rock-salt TiN in Fm-3m by r2SCAN meta-GGA => volume 9.5 Å³ per atom [experiment: volume 9.49 Å³/atom (diffraction)]
fluorite-type LaH2 in Fm-3m, -0.5% equibiaxial strain in (001) by PET-MAD-S 1.6 (machine-learned potential) => energy relative to the unstrained cell 0.255 meV/atom, mean in-plane stress, positive in tension -0.492 GPa
CuAu-ordered Ga2AsP by DFT (PBEsol) => calculated smallest direct gap 1.037 eV [experiment: GaP0.5As0.5 (alloy, F-43m): smallest direct gap 2.04 eV (polycrystal, 1e+17 carriers per cm³, 300 K, electroreflectance)]
MgO in Fm-3m, -3.6% equibiaxial strain in (111) by SevenNet-0+D3(BJ) (machine-learned potential) => energy relative to the unstrained cell 29.31 meV/atom, mean in-plane stress, positive in tension -15.73 GPa
Li4SeS in P4/mmm by DFT (PBE) => calculated band gap 2.98 eV
cubic ZrB by PET-OMAD-S (machine-learned potential) => shear modulus (Hill average) 81.23 GPa, Young's modulus (Hill average) 203.2 GPa, elastic constant C11 336.4 GPa, elastic constant C12 35.50 GPa, elastic constant C44 52.37 GPa, Poisson's ratio (Hill average) 0.251
cuprite Cu2O, -1.5% equibiaxial strain in (001) by DFT (PBEsol) => hole mass (harmonic mean over directions) 0.358 m_e, energy relative to the unstrained cell 0.840 meV/atom, mean in-plane stress, positive in tension -0.646 GPa [experiment: unstrained Cu2O (Pn-3m): hole mass 0.58 m_e (cyclotron resonance)]
Mo in Im-3m by r2SCAN meta-GGA => volume 15.6 Å³ per atom [experiment: volume 15.59 Å³/atom (diffraction)]